wurtzite GaP in P63mc
functional: HSE03
calculated direct band gap: 1.915 eV
experimental value: GaP (P63mc): band gap = 2.19 eV (nanostructure, film, 10 K, photoluminescence excitation)

Si7Sn in P-43m, cubic, +1% biaxial strain in the (001) plane, other dimensions held
functional: PET-OMAD-S (machine-learned potential)
total energy per atom referenced to zero strain: 2.374 meV/atom
average in-plane stress (tensile positive): 1.717 GPa